[vdW-DF-C09] Ba3V2O8 [R-3m]: calculated width of the largest electronic gap close to EF = 3.863 eV, calculated electronic gap between occupied and empty levels = 3.863 eV; vs observed: band gap 3.57 eV (powder, UV-vis diffuse reflectance)
[HSE06] Rb₂PdCl₄F₂ [C2/m]: calculated width of the largest electronic gap close to EF = 2.442 eV, calculated electronic gap between occupied and empty levels = 2.442 eV
[HSE06] calcium orthovanadate [C2/m], Te incorporated on the vanadium sublattice (Te_V), 1 of 8 replaced: calculated width of the largest electronic gap close to EF = 2.043 eV, calculated electronic gap between occupied and empty levels = 2.012 eV, total spin magnetic moment of the cell = 1 μB, maximum local spin moment = 0.319 μB; vs observed: undoped Ca3V2O8 (R3c): optical gap 3.55 eV (powder, UV-vis diffuse reflectance onset)
[PBEsol] Ga₇AlP₃As₅ [Cm], S incorporated on the P sublattice (S_P) (site 3 of 3), 1 of 6 replaced: calculated width of the largest electronic gap close to EF = 0.650 eV, calculated electronic gap between occupied and empty levels = 0.000 eV
[LDA] Ge3Si3N8 [P-6], Pb substituting for Ge, 1 in 6: calculated width of the largest electronic gap close to EF = 2.225 eV, calculated electronic gap between occupied and empty levels = 2.225 eV
[RS-DDH] Cd₇HgS₇Se [Cm]: calculated width of the largest electronic gap close to EF = 1.994 eV, calculated electronic gap between occupied and empty levels = 1.994 eV
[CAM-B3LYP] PbCd₅Se₆ [R3], S incorporated on the Se sublattice (S_Se) (site 2 of 4), 1 of 24 replaced: calculated width of the largest electronic gap close to EF = 3.729 eV, calculated electronic gap between occupied and empty levels = 3.729 eV
[PBEsol+D3(BJ)] BaAg₂SiSTe₃ [P1]: calculated width of the largest electronic gap close to EF = 0.485 eV, calculated electronic gap between occupied and empty levels = 0.485 eV
[PBEsol] Cd4Zn3S6Se [R3m], neutral S vacancy (site 6 of 6), 42-atom cell: calculated width of the largest electronic gap close to EF = 0.805 eV, calculated electronic gap between occupied and empty levels = 0.805 eV
[N12] Cs₃ReO₅ [Cmcm], neutral O monovacancy (V_O) (site 1 of 3), calculated in a cell of 36 atoms (remark: doubtful): calculated width of the largest electronic gap close to EF = 1.637 eV
[HSE06] In5P4Sb [Cm], neutral Sb interstitial, 30-atom cell: calculated width of the largest electronic gap close to EF = 0.718 eV, calculated electronic gap between occupied and empty levels = 0.000 eV
[HSE06] orthorhombic bismuth chromite (remark: not the ground state): calculated width of the largest electronic gap close to EF = 3.005 eV, calculated electronic gap between occupied and empty levels = 3.005 eV, maximum local spin moment = 2.600 μB; vs observed: BiCrO3 (C2/c): band gap 2.7 eV (approximate value); BiCrO3 (C2/c): ordered moment 2.55 μB (for Cr, by neutron diffraction)